Within r²SCAN+D3(BJ)-ATM, O5 S1 Sr1 Zn1 (C2/c, #15) (remark: without LO-TO splitting) is found to have an ω_max(Γ) of 808 cm^-1.
Within DFT-PBEsol, Al1 Bi2 O6 Sc1 (Cm, #8) is found to have a formation enthalpy of -2.2 eV atom⁻¹.
ordered In0.5Ga0.5S0.5Se0.5 (R3m, #160) was studied in MACE-MPA-0+D3(BJ) (machine-learned potential), where its V/N equals 26 A^3/atom.
Within DFT-PBEsol, Ag2 Ba1 S2 Se2 Sn1 (C2, #5) (+2% biaxial (001) strain at constant perpendicular cell length) (remark: without LO-TO splitting) is found to have an ω_max(Γ) of 326 cm^-1.
Within DFT-PBEsol, Cs2 P1 Rb1 (Fm-3m, #225) (remark: without LO-TO splitting) is found to have an ω_max(Γ) of 111 cm^-1.
Al4 Pt2 Rh1 Ru1 (P4mm, #99) was studied in DFT (r2SCAN), where its cell length a equals 3.072 Å, its cell parameter along the c axis equals 11.68 Å, its ρ equals 10.58 g/cm^3 and its average nearest-neighbour interatomic distance equals 2.580 Å.
Within PBEsol+SOC, Ca1 Cu1 F1 Te1 (P4/nmm, #129) (biaxial ε∥ = +1.5%, (001) plane) is found to have a V/N of 18 A^3/atom.
As3 Cu1 Ge1 Pb1 (P1, #1) was studied in DFT-PBEsol, where its density of states within about 0.4 eV of the Fermi energy equals 0.217 states/eV per atom, its maximum zone-centre phonon frequency ω_max of the modelled cell equals 252.6 cm^-1 and its formation energy referenced to the Cc phases of CuGe2As3 and CuPb2As3 equals 7.084 meV/atom.
NaHgBiF6 (P3) was studied in DFT (r2SCAN), where its elastic stiffness coefficient c13 equals 68.02 GPa, its elastic stiffness coefficient c33 equals 130.6 GPa, its elastic stiffness coefficient c44 equals 32.27 GPa, its Poisson's ratio (Hill) equals 0.338, its longitudinal acoustic velocity (polycrystalline average) equals 4.068 km/s and its transverse wave speed cT in a polycrystalline solid equals 2.011 km/s.
Within DFT-PBEsol, Be6ZnS2Se5 (R3m) is found to have a V/N of 17 A^3/atom.
Measurements on In0.5Al0.5P (zincblende random alloy, F-43m) find a smallest direct gap of 2.6 eV (film, low-temperature optical absorption). Within DFT (r2SCAN), InAlP2 (R3m) is found to have a calculated lowest direct bandgap of 1.930 eV.
Within PET-OMat-S (machine-learned potential), C1 N3 Ti2 V2 (Cmmm, #65) is found to have a lowest optical-branch frequency at the BZ center (negative for an imaginary mode) of 139.8 cm^-1.
Br3 Cl1 Sn1 (Cc, #9) was studied in rVV10, where its formation enthalpy equals -0.9 eV atom⁻¹.
Mo1 S4 Sn1 (Cm, #8) was studied in r²SCAN+rVV10, where its density of states within about 0.2 eV of the Fermi energy equals 0.291 states/eV per atom.
Within HSE06+D3(BJ), Br1 Cl2 O1 Ta1 (C2/m, #12) is found to have a formation enthalpy of -1.8 eV atom⁻¹.
In the lab, ScVO4 (I41/amd) at ambient pressure shows a volume of 11.79 Å³/atom (296 K, diffraction). zircon-type ScVO4 (I4_1/amd, #141) (at 6 gigapascals) was studied in PET-OMat-S (machine-learned potential), where its V/N equals 12 A^3/atom.
Within MACE-MPA-0 (machine-learned potential), Be1 Mg2 Se3 (Cc, #9) is found to have a VRH shear modulus G of 25.19 GPa, an isotropic Young's modulus in the Voigt–Reuss–Hill (VRH) scheme of 65.45 GPa, a Poisson's ratio (Hill) of 0.299, a longitudinal acoustic velocity (polycrystalline average) of 5.044 km/s, a transverse wave speed cT in a polycrystalline solid of 2.700 km/s and a Debye temperature (elastic) of 313.0 K.
Within DFT (r2SCAN), LaAgCdSb2 (P3m1) is found to have a hole conductivity effective mass (directional harmonic mean) of 0.177 mₑ.
Cr1 Cu5 (P4/mmm, #123) was studied in MACE-MPA-0 (machine-learned potential) (remark: not the ground state), where its formation enthalpy equals 0.1 eV atom⁻¹.
Within DFT-PBEsol, Ca1 N1 O2 Ta1 (P4mm, #99) is found to have a CBM effective mass of 0.52 mₑ.
Zr8FeNi3 (P422) was studied in DFT-PBEsol, where its longitudinal acoustic velocity (polycrystalline average) equals 4.662 km/s, its transverse wave speed cT in a polycrystalline solid equals 1.872 km/s and its Debye temperature (elastic) equals 242.1 K.
Within PBEsol+D3(BJ), Cd1 I4 Na2 (Cmmm, #65) is found to have a formation enthalpy of -1.3 eV atom⁻¹.
Within DFT-PBEsol, Mg2 Pd1 Pt1 (P4/mmm, #123) is found to have a bulk modulus B of 121 GPa.
Within DFT-PBEsol, Zr2WMo3 (R-3m) is found to have an ab-plane ρ × λ of 11.39 10⁻¹⁶ Ω m², a (ρλ)_c of 12.52 10⁻¹⁶ Ω m², a Poisson's ratio (Hill) of 0.351, a longitudinal acoustic velocity (polycrystalline average) of 5.470 km/s, a transverse wave speed cT in a polycrystalline solid of 2.620 km/s and a Debye temperature (elastic) of 335.5 K.
SrAu2CuGe (Imm2) was studied in BEEF-vdW, where its formation enthalpy equals -0.4 eV atom⁻¹.
Within DFT (r2SCAN), ordered Hg0.25Zn0.75Te0.75S0.25 (Cm, #8) is found to have a V/N of 28 A^3/atom.
Within DFT (r2SCAN), Hf2 N4 Zr3 (P-3m1, #164) is found to have a cell length a of 3.229 Å, a cell parameter along the c axis of 13.19 Å, a ρ of 9.572 g/cm^3 and an average nearest-neighbour interatomic distance of 2.271 Å.
Within r²SCAN+D3(BJ), S5 Se1 Ta1 V2 (P3m1, #156) (remark: doubtful) is found to have a formation enthalpy of -1.1 eV atom⁻¹.
As3 Ga1 In5 P3 (P3m1, #156) was studied in DFT-PBEsol, where its calculated Eg equals 0.0 eV.
Within DFT-PBEsol, F6 Hg1 Na3 (R3, #146) (at 12 gigapascals) (remark: doubtful: the average over energy may be far from the value at the Fermi level itself, and can even change the other way) is found to have a density of states within about 0.2 eV of the Fermi energy of 0.943 states/eV per atom.
Within SevenNet-l3i5+D3(BJ) (machine-learned potential), S2 Sb1 Sc1 Te1 (Cm, #8) is found to have a V/N of 25 A^3/atom.
Ge1 Mg1 Se4 Zn1 (I-4, #82) was studied in DFT (r2SCAN), where its calculated Eg equals 2.3 eV.